MnFe2Ni9 in P-3m1, +0.75% biaxial strain in the (0001) plane
functional: r²SCAN
net magnetization: 1.34 μ_B/atom

Fe2PtBC in Cmcm, No. 63
functional: GGA-PBE
net magnetization: 0.49 μ_B/atom

FePtNi in P3m1, No. 156, ε_biax = +1% in the (0001) plane
functional: GGA-PBEsol
net magnetization: 1.26 μ_B/atom

CrP2O7 in P21
functional: PBE+U
net magnetization: 0.20 μ_B/atom

MnPtAs in F-43m, No. 216, fixed MnPtSb cell
functional: GGA-PBE
net magnetization: 1.37 μ_B/atom

MnFePtNi5 in Immm, No. 71
functional: AM05
net magnetization: 1.19 μ_B/atom

FeMnO3 in R-3, No. 148
functional: PBE+rVV10L
net magnetization: 0.20 μ_B/atom

Hf4CrCN4 in R3m, No. 160
functional: r²SCAN
net magnetization: 0.23 μ_B/atom

fct iron platinum
functional: GGA-PBE
net magnetization: 1.64 μ_B/atom
experimental value: net moment 1.7 μB/atom

Fe2CoNi3B6 in Amm2, No. 38, ε_biax = -0.75% in the (010) plane
functional: GGA-PBEsol
net magnetization: 0.18 μ_B/atom

monoclinic Gd2O3 in C2/m, -2.4% biaxial strain in the (001) plane
functional: r²SCAN
net magnetization: 2.80 μ_B/atom

CsCrP2Se7 in C2, No. 5, uniaxial [100] strain of +1%
functional: GGA-PBE
net magnetization: 0.27 μ_B/atom

Y3VO6 in Cmc21, No. 36
functional: r²SCAN
net magnetization: 0.20 μ_B/atom

CoAgCuAl in I-4m2, -1% biaxial strain in the (001) plane
functional: GGA-PBE
net magnetization: 0.00 μ_B/atom

titanium tribromide, nanosheet, biaxial strain ε∥ = +1.5%
functional: LDA
net magnetization: 0.25 μ_B/atom

Fe3SeO6 in R3
functional: GGA-PBEsol
net magnetization: 0.44 μ_B/atom

Ba2InReO6 in Fm-3m, No. 225
functional: LDA
net magnetization: 0.20 μ_B/atom

V2MnO3F3 in Pmn21, No. 31
functional: r²SCAN
net magnetization: 0.89 μ_B/atom

Co2Ag3Cu in P2/m, No. 10
functional: LDA
net magnetization: 0.58 μ_B/atom

Sr2TiCrTe6 in P-3m1, No. 164
functional: RPBE
net magnetization: 0.27 μ_B/atom

La2NiSiO6 in P4/mmm
functional: GGA-PBE
net magnetization: 0.05 μ_B/atom

Mn2TlP3 in P-6m2, at 9 GPa
functional: GGA-PBEsol
net magnetization: 0.28 μ_B/atom

Fe2PtPd in P4/mmm, No. 123, ε_biax = -2% in the (100) plane
functional: r²SCAN
net magnetization: 1.74 μ_B/atom

FeSi in P213, on the lattice of OsSi
functional: GGA-PBEsol
net magnetization: 0.52 μ_B/atom
experimental value: unstrained FeSi (phase not stated): saturation moment per atom 0.1 μB (5 K, disordered alloy, per Fe atom, magnetisation measurements)